Within r2SCAN meta-GGA, Ca$_4$MgAu (#216) is found to have a mean on site force constant (Ca) of 44 N/m, a mean on site force constant (Mg) of 34 N/m and a mean on site force constant (Au) of 48 N/m.
Within HSE06 hybrid DFT, C$_{18}$H$_{32}$MnN$_2$O$_8$P$_2$ (#2) is found to have an electronic permittivity of 2.59, a refractive index of 1.61, a birefringence of 0.189, a reflectance below the gap of 0.054 and an electronic polarisability of 46.1 Å³ per formula unit.
Electrons in Bi2O2S (I4/mmm) was studied in HSE06 + SOC, where its Seebeck coefficient at 600 K (doping 1e+18 per cm³) equals -401 μV/K, its Seebeck coefficient at 600 K (doping 1e+19 per cm³) equals -212 μV/K and its Seebeck coefficient at 600 K (doping 1e+20 per cm³) equals -82 μV/K.
Within r2SCAN+rVV10, Ca$_3$MgTe$_4$ (#123) is found to have a rms displacement along one axis at 0 K (Ca) of 0.054 Å, a rms displacement along one axis at 0 K (Mg) of 0.086 Å and a rms displacement along one axis at 0 K (Te) of 0.041 Å.
BaCuTe2O7 (Ama2) (at 300 K) was studied in r2SCAN meta-GGA, where its median free path (heat carriers) equals 35 nm, its median speed (heat carriers) equals 2.7 km/s and its median lifetime (heat carriers) equals 13 ps.
Within r2SCAN meta-GGA, ordered ZnSn$_{0.5}$Ge$_{0.5}$N$_2$ (#82) is found to have a refractive indices for light polarised (across c) of 2.532 and a refractive indices for light polarised (along c) of 2.551.
N-type carriers in Ba$_2$DyBiO$_6$ (#225) was studied in r2SCAN + SOC, where its Seebeck coefficient at 300 K (doping 1e+18 per cm³) equals -498 μV/K, its Seebeck coefficient at 300 K (doping 1e+19 per cm³) equals -304 μV/K, its Seebeck coefficient at 300 K (doping 1e+20 per cm³) equals -133 μV/K and its Seebeck coefficient at 300 K (doping 1e+21 per cm³) equals -35 μV/K.
The Mn(2p) photoemission peak of L21 Co$_2$MnSi (reference: ferromagnetic MnP, in space group 62) was studied in r2SCAN meta-GGA, where its binding energy from the Fermi level equals 638.42 eV, its binding energy shift equals -0.28 eV, its initial state part of the shift equals -0.88 eV and its screening part of the shift equals 0.60 eV.
Be(OH)2 (P212121) was studied in r2SCAN meta-GGA, where its isochoric specific heat at 298 K equals 1.30 J/(g K).
Within r2SCAN+rVV10, Sc$_2$S$_3$ (#164) (at 600 kelvin) is found to have a frequency below which heat is carried in 100 nm grains (50%) of 81 cm-1 and a frequency below which heat is carried in 100 nm grains (90%) of 185 cm-1.
BaCoTeO$_5$ (#15) was studied in r2SCAN+U and HSE06, where its strongest infrared line equals 430 cm-1, its strongest infrared line's intensity equals 896 km/mol, its total infrared intensity equals 5604 km/mol and its highest polar longitudinal frequency equals 772 cm-1.
Cu2HgGeSeS3 (Cm) was studied in r2SCAN meta-GGA, where its highest mode slope equals 7.9 cm-1/GPa, its highest mode Gruneisen parameter equals 1.59, its least Gruneisen parameter of modes from 50 cm-1 equals 0.6 and its bulk modulus equals 73 GPa.
BaNb$_4$O$_{11}$ (#182) was studied in r2SCAN meta-GGA (remark: has imaginary modes), where its most imaginary phonon frequency equals -37 cm-1 and its highest phonon frequency equals 870 cm-1.
Within r2SCAN+rVV10, Rb3Sc3ThTe8 (R-3m) (at 300 K) is found to have a lattice thermal conductivity of 1.5 W/(m K), an isotopically pure lattice thermal conductivity of 1.5 W/(m K), a lattice thermal conductivity in 100 nm grains of 1.2 W/(m K), a lattice thermal diffusivity of 1.3 mm²/s, an isochoric heat capacity of 1.11 MJ/(m³ K) and a heat capacity weighted anharmonic linewidth percent of frequency of 2.1.
CaMgVO$_4$F (#15) was studied in r2SCAN meta-GGA, where its highest polar longitudinal frequency equals 941 cm-1.
Within r2SCAN meta-GGA, Cu2Al2TeS3 (C2) is found to have a refractive indices for light polarised (at θ = 71° from z and φ = 180° from x) of 2.592, a refractive indices for light polarised (along b) of 2.595 and a refractive indices for light polarised (at θ = 19° from z and φ = 0° from x) of 2.605.
PdS$_2$O$_6$F$_2$ (#147) was studied in r2SCAN+rVV10, where its mean phonon frequency (Pd) equals 153 cm-1, its mean phonon frequency (S) equals 677 cm-1, its mean phonon frequency (O) equals 517 cm-1 and its mean phonon frequency (F) equals 356 cm-1.
melilite-type Y$_2$Be$_2$GeO$_7$ was studied in r2SCAN meta-GGA, where its mean phonon frequency (Y) equals 181 cm-1, its mean phonon frequency (Be) equals 694 cm-1, its mean phonon frequency (Ge) equals 315 cm-1 and its mean phonon frequency (O) equals 478 cm-1.
N-type carriers in epsilon-HfH$_2$ (#139) was studied in r2SCAN + SOC (remark: The undoped crystal's own electrons and holes change the coefficient by 10 μV/K or more up to 10²¹ per cm³ at 300 K, up to 10²¹ at 600 K and up to 10²¹ at 900 K, and the second set's often at heavier doping and lower temperature too. Those values hang on the overlap, and on giving electrons and holes the same relaxation time. r2SCAN can close a real gap. HSE06 gives these bands no gap), where its Seebeck coefficient at 600 K (doping 1e+18 per cm³) equals -10 μV/K, its Seebeck coefficient at 600 K (doping 1e+19 per cm³) equals -10 μV/K, its Seebeck coefficient at 600 K (doping 1e+20 per cm³) equals -11 μV/K and its Seebeck coefficient at 600 K (doping 1e+21 per cm³) equals -14 μV/K.
Within r2SCAN meta-GGA, YbBi$_2$O$_4$Br (#123) is found to have a volume of 17.1 Å³ per atom. As measured, YbBi2O4Br (P4/mmm) has a volume of 16.91 Å³/atom (diffraction).
Na$_2$PtO$_3$ (#70) (at 300 kelvin) was studied in r2SCAN meta-GGA, where its lattice thermal conductivity within one 100 nm grain (a) equals 5.4 W/(m K), its lattice thermal conductivity within one 100 nm grain (b) equals 6.9 W/(m K) and its lattice thermal conductivity within one 100 nm grain (c) equals 6.1 W/(m K).
Within PBEsol + SOC, MgAu$_2$Ga (#194) is found to have a plasma energy (a) of 6.9 eV and a plasma energy (c) of 4.1 eV.
Tb$_7$CoI$_{12}$ (#148) (at 300 kelvin) was studied in r2SCAN+rVV10, where its median free path (heat carriers) equals 33 nm, its median speed (heat carriers) equals 1.4 km/s and its median lifetime (heat carriers) equals 22 ps.
fluorite-type PtGa$_2$ was studied in r2SCAN meta-GGA, where its resistivity at 300 K equals 11.0 μΩ cm. In experiments on it, the resistivity is 19.05 μΩ cm (single crystal, 293 K, four-probe).